formula  symmetry  method  remark  result  experiment
monoclinic V2CaO6  C2/m  DFT-LDA  -  lattice constant a 9.674 Å; lattice constant b 3.586 Å; lattice constant c 7.036 Å; cell angle β 104.79 degrees  a = 10.063, b = 3.674, c = 7.04 Å (powder, synchrotron X-ray diffraction, on the paper's own axes)
C15 Rh2Lu  -  vdW-DF-cx  -  lattice constant a 7.380 Å  a = 7.416 Å (diffraction)
LiBa4Ga5Se12  P-421c  BEEF-vdW  -  theoretical band gap 1.72 eV  -
rock-salt AgF  -  vdW-DF3-opt2  -  TO phonon at Γ 186 cm⁻¹  zone-centre TO phonon = 5.1 THz (NaCl structure)
MoPt  Pmma  AM05  -  volume 14.8 Å³ per atom  -
Tl2TeBr6  P4/mnc  HSE06+D3  D3 may have made this false  lattice constant a 7.313 Å; lattice constant c 10.881 Å  a = 7.468, c = 10.682 Å (diffraction)
tetragonal zircon VBiO4  -  r²SCAN+rVV10  -  bulk modulus 130 GPa  VBiO4 (C2/c): bulk modulus = 150 GPa
α-Rh2O3  -  revPBE+D3  -  formation energy -0.54 eV per atom  Rh2O3 (phase not stated): formation enthalpy = -383 kJ/mol, or -0.7939 eV/atom (298 K)
Ni2SiO4 spinel  -  GGA-PBE  -  lattice constant a 8.121 Å  a = 8.044 Å (spinel, single crystal, single-crystal X-ray diffraction)
CdI2-type MgI2  P-3m1  r²SCAN0  -  volume 36.0 Å³ per atom  volume = 34.18 Å³/atom (150 K, diffraction)
cubic La2O3  Ia-3  revPBE  -  lattice constant a 11.476 Å  a = 11.42 Å
CeCu2Si2  I4/mmm  HSE06+D3  -  formation energy -0.71 eV per atom  -
EuMnO3  Pnma  revPBE+D3  -  spin moment of Eu 6.27 μB; spin moment of Mn 2.78 μB  -
trigonal CaO2H2  P-3m1  optB88-vdW  -  volume 10.7 Å³ per atom  volume = 10.84 Å³/atom (83 K, diffraction)
rhombohedral SrNa2GeS4  R3c  PBE0  -  volume 23.6 Å³ per atom  volume = 23.15 Å³/atom (296 K, diffraction)
trigonal CoBr2  P-3m1  GGA-PBE  -  volume 28.6 Å³ per atom  -